{"formula": "CuNiCl4", "sg": "Cmmm", "xc": "HSE06", "remark": "doubtful", "largest spin moment on one atom [μB]": 1.593}
{"formula": "PbGe₂C", "sg": "P3m1", "xc": "LDA", "volume [Å³/atom]": 19}
{"formula": "ZnCd₄Se₄Te", "sg": "R3m", "case": "+2% strain applied along the [0001] axis", "xc": "PBE+D3", "theoretical band gap [eV]": 0.0}
{"formula": "HfZrW2P4", "sg": "Pmm2", "case": "-1.5% biaxial strain in the (010) plane", "xc": "r2SCAN", "energy relative to the unstrained cell [meV/atom]": 7.857, "mean in-plane stress, positive in tension [GPa]": -5.207}
{"formula": "CSn₃O₈", "sg": "R3m", "xc": "r2SCAN", "remark": "doubtful: it includes the strain energy of another functional's geometry", "formation energy [eV/atom]": -1.0}
{"formula": "Al₂GaInN₄", "sg": "P3m1", "xc": "PBE", "remark": "without LO-TO splitting", "highest zone-center phonon [cm-1]": 766}
{"formula": "Co4GeSi3", "sg": "R3", "case": "+2% biaxial strain in the (0001) plane", "xc": "PBEsol", "lattice constant a [Å]": 6.397, "lattice constant c [Å]": 7.620, "density [g/cm³]": 7.244, "mean distance to the nearest neighbour [Å]": 2.316, "shortest distance from Co to its first shell of neighbours [Å]": 2.312, "longest distance from Co to its first shell of neighbours [Å]": 2.803}
{"formula": "T2-Al₂MgC₂", "case": "+1.2% isotropic strain within the (0001) plane", "xc": "PBE", "hole mass (harmonic mean over directions) [m_e]": 0.620, "energy relative to the unstrained cell [meV/atom]": 4.088, "mean in-plane stress, positive in tension [GPa]": 4.458}
{"formula": "Pb3Zr2O7", "sg": "I4/mmm", "xc": "PBE", "remark": "doubtful: it includes the strain energy of another functional's geometry", "formation energy [eV/atom]": -2.2}
{"formula": "PbHfSi2O8", "sg": "Imm2", "xc": "BLYP", "electron effective mass [m_e]": 0.29}
{"formula": "Sn2CGe", "sg": "Pmm2", "xc": "PET-OMAD-S (machine-learned potential)", "remark": "doubtful: it relaxed to a cell whose proportions differ from the given one's by over 8%", "formation energy [eV/atom]": 0.6}
{"formula": "RuTaNbO6", "sg": "C2/m", "xc": "PBEsol", "remark": "doubtful", "density of states within about 0.4 eV of the Fermi level [states/eV per atom]": 0.391}
{"formula": "Si₂GeO₆", "sg": "C222", "case": "under 20 GPa", "xc": "PET-OMAD-S (machine-learned potential)", "volume [Å³/atom]": 10}
{"formula": "HfZrBa₂O₆", "sg": "P4/mmm", "xc": "SevenNet-l3i5 (machine-learned potential)", "volume [Å³/atom]": 15}
{"formula": "zinc-blende ZnS", "sg": "F-43m", "case": "-2.4% isotropic strain within the (001) plane", "xc": "LDA", "electron effective mass [m_e]": 0.17, "experiment": "unstrained ZnS (cubic, F-43m): electron mass 0.34 m_e"}
{"formula": "cubic Heusler Mn₃Ge", "sg": "Fm-3m", "xc": "r2SCAN", "magnetic moment [μB/atom]": 1.8, "experiment": "Mn3Ge (D0_22, I4/mmm): saturation moment per atom 0.23 μB (298 K, composition Mn3.4Ge)"}
{"formula": "LiAsBr4", "sg": "C2/m", "xc": "PBE+D3(BJ)", "remark": "without LO-TO splitting", "highest zone-center phonon [cm-1]": 288}
{"formula": "BC8 C", "case": "+1.2% isotropic strain within the (110) plane", "xc": "Tersoff (force field)", "volume [Å³/atom]": 6, "experiment": "unstrained C (Fd-3m): volume 5.67 Å³/atom (313 K, diffraction)"}
{"formula": "W4SSe7", "sg": "Pm", "case": "+1% biaxial strain in the (001) plane", "xc": "PBE+D3(BJ)", "longest distance from W to its first shell of neighbours [Å]": 2.551, "strain normal to the (001) plane [%]": -0.378}
{"formula": "TiCo₄Ge", "sg": "P-6m2", "xc": "PBEsol", "density of states within about 0.2 eV of the Fermi level [states/eV per atom]": 1.021}
{"formula": "Sn₂Li₂O₅", "sg": "Ccc2", "xc": "rigid-ion Morse (force field)", "volume [Å³/atom]": 16}
{"formula": "LuScO₃", "sg": "R3c", "xc": "PBE", "theoretical band gap [eV]": 4.4}
{"formula": "SnPbRb₂F₆", "sg": "P4/mmm", "xc": "r2SCAN", "volume [Å³/atom]": 21}
{"formula": "Zn₃MgS₂Se₂", "sg": "P3m1", "xc": "PBE", "volume [Å³/atom]": 23}
{"formula": "Zn₄CdMgO₆", "sg": "P3m1", "xc": "PBE", "theoretical band gap [eV]": 0.4}
{"formula": "Al₂SeS", "sg": "P-6m2", "xc": "HSE06@PBE", "theoretical band gap [eV]": 1.9}
{"formula": "TaBiCa₂O₆", "sg": "I4/m", "xc": "PBEsol", "theoretical band gap [eV]": 2.5}
{"formula": "Sn₂Zn₃Pt₃", "sg": "Pm", "xc": "PBE", "formation energy [eV/atom]": -0.3}
{"formula": "TiMo2CrB4", "sg": "Amm2", "xc": "r2SCAN", "density of states within about 0.2 eV of the Fermi level [states/eV per atom]": 0.410, "spin polarisation near the Fermi level [%]": 45.74, "largest spin moment on one atom [μB]": 2.001}
{"formula": "SnTaS₄", "sg": "P2/m", "xc": "PBE+D3(BJ)", "formation energy [eV/atom]": -0.8}
{"formula": "ZnCuAs", "sg": "F-43m", "case": "+2% biaxial strain parallel to (001), zero out-of-plane strain", "xc": "PBEsol", "density of states within about 0.2 eV of the Fermi level [states/eV per atom]": 0.127, "energy relative to the unstrained cell [meV/atom]": 7.043, "mean in-plane stress, positive in tension [GPa]": 3.376}
{"formula": "TiZrPbCaO₆", "sg": "Aem2", "xc": "LDA", "remark": "doubtful: it includes the strain energy of another functional's geometry", "energy relative to the Pm order [meV/atom]": -2.118}